Calculated properties

In experiments on InP (F-43m), the band gap is 1.42 eV (Varshni fit to 0 K). PBEsol+D3 predicts that zinc-blende InP has a calculated band gap Eg of 0.77 eV.
LDA predicts that Al4Se3S (space group #156) has a calculated smallest direct gap of 1.983 eV.
In the lab, unstrained MoN (phase not stated) shows a band gap of 0 eV (a metal, no gap). r2SCAN predicts that WC-type MoN ((0001) biaxial strain, ε = +2.4%) has a calculated band gap Eg of 0.00 eV.
rSCAN gives CuAu-ordered GaAlAs2 a directionally averaged hole effective mass (harmonic mean) of 0.194 m_0.
r2SCAN+D4 gives InGaAl2Sb4 (indium gallium aluminum antimonide) (space group #25) (under 3 GPa) a calculated band gap Eg of 0.88 eV.
MEAM (force field) predicts that intermetallic FeCo6 (space group #63) (remark: without LO-TO splitting) has a maximum zone-center phonon frequency (no LO-TO splitting) of 372 cm⁻¹.
PBEsol gives intermetallic Co2ReGa (space group #225) (remark: without LO-TO splitting) a maximum zone-center phonon frequency (no LO-TO splitting) of 230 cm⁻¹.
PBE predicts that Ti3Co3GeSi2 (space group #189) ((0001) biaxial strain, ε = +1.6%) has a mean atomic volume of 13.5 A^3/atom.
MACE-MPA-0 (machine-learned potential) gives HfZrO4 (hafnium zirconium oxide) (space group #115) a minimum optical phonon frequency ω_min at the Γ point (imaginary modes negative) of 38.71 cm⁻¹.
PBE predicts that Bi2O2Te (space group #139) has a single-crystal elastic constant C33 of 94.75 GPa and a single-crystal elastic constant C44 of 23.50 GPa.
r2SCAN gives SrCaZr2O6 (strontium calcium zirconium oxide) (space group #225) a calculated density of 4.787 g/cm^3, a mean distance to the closest neighbouring atom of 2.236 Å, a lattice parameter along the a axis of 8.260 Å and an average nearest-neighbor distance at the 6-coordinate Zr site of 2.065 Å.
SevenNet-0 (machine-learned potential) predicts that Sr2ZrSnO6 (strontium zirconium tin oxide) (space group #87) has a mean atomic volume of 14.1 A^3/atom.
PBEsol gives Ga4P3As (space group #38) (+1.5% uniaxial strain parallel to [100]) a longest P–neighbour distance in the first coordination sphere of 2.389 Å and an average transverse strain of -0.345 %.
r2SCAN+rVV10 gives RbNaO (rubidium sodium oxide) (space group #129) a calculated smallest direct gap of 1.411 eV.
PET-OMat-S (machine-learned potential) predicts that intermetallic Ru2Co2PdNi3 (space group #25) has a minimum optical phonon frequency ω_min at the Γ point (imaginary modes negative) of 117.2 cm⁻¹.
HSE06 predicts that In2GeSiO7 (space group #8) has a calculated band gap Eg of 4.01 eV.
r2SCAN gives NbCo2Al (space group P4/mmm) a formation energy of -0.27 eV atom⁻¹.
PBE+D3(BJ) predicts that BaInBO3F2 (space group #190) (remark: doubtful; without LO-TO splitting) has a maximum zone-center phonon frequency (no LO-TO splitting) of 1247 cm⁻¹.
MACE-MPA-0+D3(BJ) (machine-learned potential) gives NaSbO3 (space group #127) a single-crystal elastic constant C44 of 96.19 GPa.
LDA predicts that Bi2Sr2CdCu2O8 (space group #139) has a calculated band gap Eg of 0.00 eV.
PBEsol predicts that CrFeRh4Ge2 (chromium iron rhodium germanide) (space group #166) has a magnetization M of 0.96 μ_B/atom.
rev-vdW-DF2 predicts that hexagonal CdH2O2 has an electron band mass of 0.31 m_0.
PET-MAD-S 1.6 (machine-learned potential) predicts that InGaP2 (space group P-4m2) (on the lattice of InGaAs2) has a single-crystal elastic constant C44 of 45.42 GPa, a Hill-averaged Poisson ratio of 0.173, a longitudinal wave velocity of the polycrystalline aggregate of 4.809 km/s, a transverse acoustic velocity vT in polycrystalline form of 3.024 km/s and a Debye temperature derived from elastic moduli of 336.4 K.
PBE predicts that intermetallic CoPd (space group #166) has a formation energy of 0.10 eV atom⁻¹.
PET-OMat-S (machine-learned potential) predicts that In2Ga2PAs2Sb (space group Pmm2) (+1.6% uniaxial strain along [001]) has a strain-induced change in total energy of 1.116 meV atom⁻¹ and a longitudinal stress in uniaxial tension (+) or compression (−) of 0.843 GPa.
LDA predicts that θ-CuGa2 (+1.5% uniaxial strain parallel to [110]) has a DOS within ~0.2 eV of EF of 0.245 states/eV per atom, an average Fermi velocity of 11.30 10⁵ m/s, a strain-induced change in total energy of 1.509 meV atom⁻¹ and a longitudinal stress in uniaxial tension (+) or compression (−) of 2.148 GPa.
PET-MAD-S 1.6+D3(BJ) (machine-learned potential) gives Zn2NCl (space group #156) a mean atomic volume of 16.1 A^3/atom.
PBEsol gives CaTiCd4Sb4 (space group P2/m) (-2.4% uniaxial strain along [010]) a lattice parameter along the a axis of 7.266 Å, a b-axis length of 4.606 Å, a cell parameter along the c axis of 7.719 Å, a calculated density of 6.587 g/cm^3, a mean distance to the closest neighbouring atom of 2.883 Å and a d_min(Ca–first shell) of 3.155 Å.
WC gives cubic PbHfO3 an electron band mass of 0.26 m_0.
PBEsol predicts that a 2D form of ScBiSb2Te6 (biaxial in-plane strain ε = +1.5%) has a mean distance to the closest neighbouring atom of 2.949 Å, an out-of-plane distance between the outermost atoms of 7.189 Å, a d_min(Bi–first shell) of 2.970 Å and a longest Bi–neighbour distance in the first coordination sphere of 3.300 Å.
PBE gives intermetallic Lu2ScIn9 (space group #164) ((11-20) biaxial strain, ε = -2.4%) a mean atomic volume of 23.6 A^3/atom.
optB86b-vdW gives intermetallic LiZn3 (space group #194) a DOS within ~0.2 eV of EF of 0.249 states/eV per atom.